Computed values

When orthorhombic Ta2CoCu [Amm2] is calculated with GGA-PBE, the atomic volume is 15 Å^3/atom.
When monoclinic Mg4SSeTe2 [Pm] (at 1.5 gigapascals) is calculated with LDA, the atomic volume is 27 Å^3/atom.
When tetragonal MoMnAl [I4mm] is calculated with GGA-PBEsol, the atomic volume is 13 Å^3/atom.
When monoclinic GeSiN2O [P21] is calculated with MACE-MPA-0 (machine-learned potential), the atomic volume is 13 Å^3/atom.
When orthorhombic VTa2NbO8 [Imm2] is calculated with PET-OMat-S (machine-learned potential), the atomic volume is 12 Å^3/atom.
When cubic ordered GeSe0.25S0.75 [Pm-3m] is calculated with PET-OMat-S (machine-learned potential), the atomic volume is 21 Å^3/atom.
We ran SevenNet-0+D3(BJ) (machine-learned potential) on 1T-SnSe2 ((0001) biaxial strain, ε = +1.5%) and found that its atomic volume is 25 Å^3/atom. Measurements on unstrained SnSe2 (P-3m1) find a volume of 25.73 Å³/atom (diffraction).
We ran GGA-PBE on Mg2MnGaAl2 [C2/m] and found that its atomic volume is 17 Å^3/atom.
We ran PET-MAD-S 1.6 (machine-learned potential) on trigonal ordered AlP0.5As0.5 [P3m1] ((0001) biaxial strain, ε = +2.4%) and found that its atomic volume is 23 Å^3/atom.
When trigonal Pb2CdS2Se [P-3m1] is calculated with GGA-PBEsol, the atomic volume is 24 Å^3/atom.
We ran CHGNet 0.3.0 (machine-learned potential) on cubic ordered Mg0.75Cd0.25O [Pm-3m] (at 4.5 gigapascals) and found that its atomic volume is 11 Å^3/atom.
When Na3Li2F5 [R-3m] (+4.5% uniaxial strain along [0001]) is calculated with PET-MAD-S 1.6 (machine-learned potential), the atomic volume is 11 Å^3/atom.
When elpasolite Rb2KGaF6 [Fm-3m] is calculated with LDA, the atomic volume is 16 Å^3/atom.
When orthorhombic Y2SiO5 [Cmcm] is calculated with GGA-PBE, the atomic volume is 14 Å^3/atom. As measured, Y2SiO5 (C2/c) has a volume of 13.83 Å³/atom (diffraction).
We ran SevenNet-0 (machine-learned potential) on Rb2AgCrF6 [Fm-3m] (-1% uniaxial strain along [110]) and found that its atomic volume is 17 Å^3/atom.
We ran AM05 on orthorhombic LaZnSn [Ima2] and found that its atomic volume is 25 Å^3/atom.
We ran GGA-PBE on orthorhombic Pr2Ni3Ge5 [Ibam] and found that its atomic volume is 18 Å^3/atom.
We ran rev-vdW-DF2 on tetragonal NbOCl3 [P42/mnm] (at 1.5 gigapascals) and found that its atomic volume is 21 Å^3/atom. In experiments on NbOCl3 (P42/mnm) at ambient pressure, the volume is 23.40 Å³/atom (diffraction).
We ran PBE+D3(BJ) on Sn4S5Se3 [Cm] (Cm order with 33% unlike pairs) and found that its atomic volume is 24 Å^3/atom.
When orthorhombic SrRu2FeSn6 [Cmcm] is calculated with GGA-PBE, the atomic volume is 23 Å^3/atom.
We ran GGA-PBE on tetragonal La2Cr7Ni [I41md] and found that its atomic volume is 17 Å^3/atom.
When CdZn4SeTe4 [R-3m] is calculated with LDA, the atomic volume is 22 Å^3/atom.
When trigonal NiAl2 [P-3m1] ((0001) biaxial strain, ε = +0.5%) is calculated with MEAM (force field), the atomic volume is 14 Å^3/atom.
We ran GGA-PBE on tetragonal Mn2RhCo5B2 [P4/mbm] and found that its atomic volume is 11 Å^3/atom.